Cu7PSe6 (Pna21): calculated and measured properties

### Volume
| source | value | notes |
|---|---|---|
| expt. | 18.37 Å³/atom | diffraction |
| r2SCAN | 18.41 Å³/atom | calculated |